ZrAuCu (P-6m2) was studied in HSE03, where its density of states within about 0.4 eV of the Fermi energy equals 0.541 states/eV per atom.
Within PET-OMAD-S (machine-learned potential), Al2ScCd (I4/mmm) is found to have a bulk modulus B of 74 GPa.
As measured, ZrMnP (Pnma) has a saturation moment per atom of 0.6 μB (orthorhombic TiNiSi-type, 2 K, magnetometry). Within r²SCAN, orthorhombic ZrMnP (Pnma, orthorhombic) is found to have a net spin moment of 0.7 Bohr magnetons per atom.
A neutral missing S atom (v_{S}) (site 1 of 4) in pseudo-hollandite TlCr5S8 (28-atom cell) was studied in B3LYP (remark: not the ground state; doubtful: the k-mesh, or the interpolation on it, may be too coarse), where its theoretical maximum gap around the Fermi energy equals 0.632 eV and its theoretical gap between the highest occupied and lowest unoccupied levels equals 0.595 eV.
Within BEEF-vdW, a sheet of Bi3Sb3S4Te5 (P1) (2 layers) (remark: doubtful) is found to have a conduction band minimum below the vacuum level of 4.5 eV.
tetragonal Ti8MnFe5Pd2 (I4/mmm, tetragonal) was studied in GGA-PBEsol, where its theoretical density equals 7.327 g cm⁻³, its average nearest-neighbour interatomic distance equals 2.554 Å, its cell parameter a equals 5.912 Å, its c-axis length equals 12.06 Å, its average bond length from Mn to its 8 closest atoms equals 2.532 Å and its average bond length from Fe to its 8 closest atoms equals 2.571 Å.
tetragonal Sc5Ru4Au (P4/mmm, tetragonal) was studied in DFT-LDA (remark: doubtful: it includes the strain energy of another functional's geometry), where its enthalpy of formation equals -0.7 eV atom⁻¹.
An Os atom occupying a Fe lattice site (Os_{Fe}) (site 1 of 2) in CaTi2O4-type Fe3O4 (1 in 18) was studied in GGA-PBEsol (remark: not the ground state), where its density of states within about 0.4 eV of the Fermi energy equals 0.794 states/eV per atom, its spin polarisation in the vicinity of the Fermi level equals -65.60 %, its net spin magnetisation per cell equals 54.08 μ_B and its highest spin magnetic moment among all atomic sites equals 3.588 μ_B.
A Hf atom occupying an Y lattice site (Hf_{Y}) in monoclinic YP5 (P21/m, monoclinic) (1 in 6) was studied in WC (remark: doubtful: it includes the strain energy of another functional's geometry), where its energy of substitution equals 1.1 eV.
A neutral Pd vacancy (next to 11 Cu and 1 Pd) in Pd3Cu13 (Amm2) (32-atom cell, Pd-rich) was studied in PET-OMAD-S (machine-learned potential), where its formation enthalpy equals 1.7 eV.
Within r²SCAN, a neutral missing Si atom (v_{Si}) (5-fold site) in tetragonal La2Ir4GaSi3 (P-4m2, tetragonal) (30-atom cell) is found to have a density of states within about 0.4 eV of the Fermi energy of 0.456 states/eV per atom.
An Au atom occupying a Ge lattice site (Au_{Ge}) in rutile GeO2 (1 in 16) was studied in GGA-PBEsol, where its net spin magnetisation per cell equals 1 μ_B and its highest spin magnetic moment among all atomic sites equals 0.409 μ_B.
N2S3Cl2 (P21) was studied in HSE06+D3, where its CBM effective mass equals 1.43 m_0.
Within r²SCAN, tetragonal Zr2IrPtCu2Al2 (P-4m2, tetragonal) is found to have a cell parameter a of 4.461 Å, a c-axis length of 6.320 Å, a theoretical density of 9.914 g cm⁻³, an average nearest-neighbour interatomic distance of 2.725 Å and an average bond length from Ir to its 8 closest atoms of 2.722 Å.
An Al atom occupying a Ni lattice site (Al_{Ni}) in tetragonal NiHfP2 (P4/nmm, tetragonal) (1 in 8) was studied in MS1 (remark: doubtful: it includes the strain energy of another functional's geometry), where its energy of substitution equals 0.6 eV.
A neutral missing Cd atom (v_{Cd}) (next to 6 O) in monoclinic Cd5B3O9F (Cm, monoclinic) (36-atom cell) was studied in r²SCAN, where its theoretical maximum gap around the Fermi energy equals 2.462 eV and its theoretical gap between the highest occupied and lowest unoccupied levels equals 0.000 eV.
Within GGA-PBEsol, monoclinic Cu4Al7NiO16 (P2/m, monoclinic) (far pair) is found to have a density of states within about 0.4 eV of the Fermi energy of 0.486 states/eV per atom, a spin polarisation in the vicinity of the Fermi level of -60.89 %, a net spin magnetisation per cell of 5.997 μ_B and a highest spin magnetic moment among all atomic sites of 0.548 μ_B.
Within HSE, monoclinic CuNiZn2Si (P2/m, monoclinic) is found to have a V/N of 14 A^3/atom.
trigonal V3CoNi2Si3 (P3m1, trigonal) was studied in GGA-PBEsol, where its V/N equals 13 A^3/atom.
tetragonal SrMgPt2Zn (100) (I-4m2, tetragonal) (4.2 Å film) was studied in r²SCAN, where its average nearest-neighbour interatomic distance equals 2.620 Å, its slab thickness between the outermost nuclei equals 3.002 Å and its shortest interatomic distance d_min equals 2.465 Å.
Within r²SCAN+D3(BJ), a Si atom occupying a Sb lattice site (Si_{Sb}) (site 1 of 4) in rhombohedral Al7P2AsSb4 (R3m, rhombohedral) (1 in 16) (remark: doubtful: the moment doesn't fit the electron count, so bands are partly filled on this k-mesh) is found to have a net spin magnetisation per cell of 0.553 μ_B and a highest spin magnetic moment among all atomic sites of 0.051 μ_B.
A Ga atom occupying a Sn lattice site (Ga_{Sn}) in rhombohedral ZnSnF6 (R-3, rhombohedral) (1 in 4) was studied in HSEsol (remark: doubtful: the run may have ended in a false, metastable or unconverged electronic or spin state), where its theoretical maximum gap around the Fermi energy equals 5.689 eV and its theoretical gap between the highest occupied and lowest unoccupied levels equals 0.000 eV.
Within HSE, triclinic LiCdInTe2Se (P1, triclinic) is found to have a theoretical E_g of 2.0 eV.
The (10-10) surface of FrMnBr3 (P63/mmc) (13.2 Å film) was studied in r²SCAN (remark: not the ground state), where its conduction band minimum below the vacuum level equals 2.6 eV.